Computed values

At the DFT-PBEsol level, AlC₃Ga₂Mn₃Sc₆ (C2/m) (uniaxial strain ε = -1.6% along [100]) shows a density of states within about 0.4 eV of the Fermi level of 0.445 states/eV per atom, an energy relative to the unstrained cell of 2.425 meV/atom and a uniaxial stress, positive in tension of -3.256 GPa.
At the DFT-r2SCAN level, Ni₃Pd₃Pt₂ (R3m) (NM calculation) shows a density of states within about 0.4 eV of the Fermi level of 1.794 states/eV per atom and an energy relative to the ferromagnetic start of 288.9 meV per Ni atom.
At the DFT (LDA) level, Co₆Si₄Ti (P6̄m2) (at 8 GPa) shows a density of states within about 0.4 eV of the Fermi level of 0.718 states/eV per atom.
According to DFT-PBEsol, In2B4PSb5 (P3m1) (+1.5% biaxial strain in the (0001) plane, other dimensions held) has a density of states within about 0.4 eV of the Fermi level of 0.344 states/eV per atom.
According to DFT-r2SCAN, CdCu₂GeTe₄ (P1) has a density of states within about 0.4 eV of the Fermi level of 0.339 states/eV per atom and an energy relative to the I-42m order of 60.94 meV/atom.
At the PBEsol+SOC level, Au₂Si₂U (I4/mmm) shows a density of states within about 0.4 eV of the Fermi level of 1.292 states/eV per atom, a largest spin moment on one atom of 1.970 μB and a largest orbital moment on one atom, in size of 2.639 μB. In the lab, Au2Si2U (I4/mmm) shows an ordered moment of 0.9 μB (for U, give or take 0.1, in an up-up-down pattern of equal moments, at 2 K, by neutron diffraction and magnetisation, on a single crystal).
According to DFT (LDA), C₃NbSi₂ (P3m1) (at 3 GPa) has a density of states within about 0.4 eV of the Fermi level of 0.237 states/eV per atom.
At the rev-vdW-DF2 level, BInN₂ (P3m1) shows a density of states within about 0.4 eV of the Fermi level of 0.523 states/eV per atom.
At the PBEsol+D3(BJ) level, C₁₄H₁₀N₄S₄ (P1̄) (at 1 GPa) shows a density of states within about 0.4 eV of the Fermi level of 0.150 states/eV per atom.
According to r2SCAN-L, L12 Ga₃Sc (Pm3̄m) has a density of states within about 0.4 eV of the Fermi level of 0.375 states/eV per atom.
At the DFT-r2SCAN level, Ag₂CaF₈Sr (I422) (remark: doubtful: a missing or small moment may come from starting with too little spin, or none) shows a density of states within about 0.4 eV of the Fermi level of 0.448 states/eV per atom.
At the MN15-L level, B₂CaLaNi₆Pt₂ (P6/mmm) shows a density of states within about 0.4 eV of the Fermi level of 0.396 states/eV per atom.